Simulation summary

Crystal & Space group & System & lab value & Theory & Remark & Computed E_g (direct) [eV] \\
\hline
Ga2TeSe & R3m & -1.5% biaxial strain in the (0001) plane & GaTe0.5Se0.5 (alloy, monoclinic, C2/m): band gap = 1.8 eV (nanostructure, photoluminescence) & HSE06@PBE & doubtful: the step to a band edge, which was taken from another method's bands, may not hold here & 1.054 \\
WMoO6 & Cmm2 & +1.5% uniaxial strain along [001] & - & HSE06@PBE & - & 2.601 \\
MgSn₅O₆ & Cm & under 10 GPa pressure & - & r2SCAN+D3(BJ) & doubtful: the gap is so narrow that the bands may be crossed or inverted & 0.644 \\
BaSrTe2O6 & Pm & +2% biaxial strain in the (001) plane & - & DFT (PBE) & - & 2.377 \\
CdSe (cadmium selenide) & - & two-dimensional (2D) nanosheet & - & DFT-LDA & - & 1.532 \\
Li₂YTe₂F & Cmmm & - & - & DFT (PBEsol) & - & 0.898 \\
α-gallium(III) oxide & R3̄c & (0001) in-plane biaxial strain of -3% & unstrained Ga2O3 (corundum, R-3c): smallest direct gap = 5.32 eV & DFT (PBEsol) & - & 3.240 \\
Li₂WO₄ (lithium tungstate) & Fd3̄m & - & - & optB88-vdW & - & 4.508 \\
Ca₂HfO₄ & Pbam & - & - & HSE06@PBE & - & 5.647 \\
In₂GaAlSe₆ & Cm & - & - & HSE06@PBE & - & 1.504 \\
Ga4TeSe3 & P3m1 & +1% biaxial strain in the (0001) plane, other dimensions held & - & HSE06@PBE & - & 0.883 \\
LaTaO₄ (lanthanum tantalate) & P4̄m2 & - & - & HSE06@PBE & - & 4.519 \\
MoSeTe & P-6m2 & -2% biaxial strain in the (0001) plane & - & HSE06@PBE & - & 1.388 \\
InAl₃O₆ & R3 & - & - & LAK & - & 4.848 \\
AlGa5N6 & Amm2 & at 1 GPa & - & DFT-LDA & - & 1.453 \\
ScTaO4 & I-4m2 & - & - & GW (G0W0 from PBE) & - & 4.424 \\